AlCuHg₂Se₄ in Cm, no. 8, +2% axial strain along [001] at fixed cross-section by WC => energy relative to the unstrained cell 1.921 meV/atom, uniaxial stress, positive in tension 1.225 GPa
2H-Se₂W by r2SCAN+rVV10 => lattice constant a 3.305 Å, lattice constant c 13.17 Å, density 9.110 g/cm³, mean distance to the nearest neighbour 2.534 Å, shortest distance from W to its first shell of neighbours 2.534 Å, longest distance from W to its first shell of neighbours 2.534 Å; vs observed: a = 3.28, c = 12.98 Å (hexagonal), density = 9.2 g/cm³ (hexagonal, 298 K)
LaMnSi₂Ti in I4̄m2, no. 119, in the LaMnTiGe₂ lattice by LDA => density of states within about 0.2 eV of the Fermi level 0.562 states/eV per atom, spin polarisation near the Fermi level -43.10 %, largest spin moment on one atom 1.711 μB, magnetocrystalline anisotropy (positive for an easy axis) 0.017 meV/atom, magnetocrystalline anisotropy per volume (positive for an easy axis) 0.148 MJ/m³, orbital moment of the most magnetic element 0.038 μB
AgSnZr in P6̄2m, no. 189, in the ZrAgAl lattice by WC => density of states within about 0.2 eV of the Fermi level 0.758 states/eV per atom
SrAu2In2 in P4/nmm by r2SCAN+SOC => density of states within about 0.2 eV of the Fermi level 0.428 states/eV per atom
Al₈Fe₄Hf in I4/mmm, no. 139, at 10 GPa by r²SCAN (remark: doubtful) => volume 13 Å³/atom
In2B2N3As in Imm2 by r²SCAN => volume 13 Å³/atom
Cd₄O₅Sn in I4, no. 79 by PBEsol (remark: doubtful) => hole mass (harmonic mean over directions) 1.151 m_e
B₂Fe₅Ti in Immm, no. 71 by PET-OMat-S (machine-learned potential) => volume 11 Å³/atom
KNbI5Cl in P1 by HSE06 => computed band gap 1.3 eV
Co₃Ni₃PdPt in Fmmm, no. 69 by MVS => density of states within about 0.4 eV of the Fermi level 1.118 states/eV per atom, spin polarisation near the Fermi level -78.68 %, largest spin moment on one atom 2.103 μB
CaGeHg in P4/nmm, no. 129 by PBEsol (remark: doubtful: two programs disagree under PBEsol) => refractive index at 589 nm 3.717
tetragonal AsCu₃S₄, (100) biaxial strain, ε = +2.4% by HSE06 (remark: doubtful) => computed smallest direct gap 0.761 eV; vs observed: unstrained AsCu3S4 (I-42m): band gap = 1.2 eV
N₃OSTi₄ in Cm, no. 8, (001) biaxial strain, ε = +0.8% by PBEsol+DMFT => largest lasting moment of a d shell in the paramagnet 0.133 μB, largest instantaneous moment of a d shell 1.444 μB, mass enhancement of the quasiparticles 1.188
Sc2OsAu in P4/mmm by PET-OMat-S (machine-learned potential) => lowest optical phonon at the zone centre (negative if imaginary) 77.05 cm⁻¹
SrCaSnPbTe4 in P2/m by PET-MAD-S 1.6 (machine-learned potential) => shear modulus (Hill average) 23.48 GPa, Young's modulus (Hill average) 58.46 GPa, Poisson's ratio (Hill average) 0.245, longitudinal speed of sound in a polycrystal 3.459 km/s, transverse speed of sound in a polycrystal 2.011 km/s, elastic Debye temperature 204.1 K
Mo₂Re₂SSe₇ in Cm, no. 8, ε_[001] = +1.6%, uniaxial by r2SCAN+D3(BJ) => longest distance from S to its first shell of neighbours 2.386 Å, mean transverse strain -0.423 %
Ba₂O₆ScTa in P4/mmm, no. 123 by PBEsol (remark: doubtful) => mean electronic relative permittivity 5.168, long-wavelength refractive index (mean over directions) 2.273
Ba₃Cu₂O₅S₂Sc₂ in I4/mmm, no. 139, (110) biaxial strain, ε = +1% by vdW-DF-cx => computed band gap 1.9 eV; vs observed: unstrained Ba3Cu2O5S2Sc2 (I4/mmm): band gap = 3.24 eV (powder, diffuse reflectance)
C₅HfMoTi₃ in R3m, no. 160 by OFR2 => formation energy -0.9 eV/atom
Br₂Cl₂NaTl in Cm, no. 8 by r2SCAN+D3(BJ) (remark: doubtful) => hole mass (harmonic mean over directions) 1.511 m_e
As₂Nb₃P₂Ta in C2, no. 5 by SCAN => density of states within about 0.2 eV of the Fermi level 0.137 states/eV per atom
LiLu₂NbO₆ in P2₁/c, no. 14, (010) biaxial strain, ε = -0.8% by r²SCAN (remark: doubtful) => hole mass (harmonic mean over directions) 2.790 m_e
NbCoSi in F-43m by SevenNet-l3i5 (machine-learned potential) => lowest optical phonon at the zone centre (negative if imaginary) 216.6 cm⁻¹
AlGa₃Mg₂Pt₄ in Pmm2, no. 25 by r²SCAN => computed band gap 0.0 eV
Pt₃V₂ in Cmcm, no. 63 by HSE03 => volume 14 Å³/atom
Zn2Cd2S2TeSe in P4/mmm by PBEsol => density of states within about 0.2 eV of the Fermi level 0.279 states/eV per atom
GaNb₂ in I4/mmm, no. 139 by r²SCAN => volume 17 Å³/atom
M'-LuO₄Ta in P2/c, no. 13 by r²SCAN => volume 12 Å³/atom; vs observed: volume = 11.92 Å³/atom (diffraction)
CoRu₇ in Fm3̄m, no. 225, (001) biaxial strain, ε = -0.8% by HSE12 => volume 13 Å³/atom
B₂Ga₂InP₅ in R3m, no. 160 by MACE-MPA-0 (machine-learned potential) => bulk modulus 84 GPa
HgSeTe₄Zn₄ in Cm, no. 8, at 3 GPa by PBEsol => hole mass (harmonic mean over directions) 0.367 m_e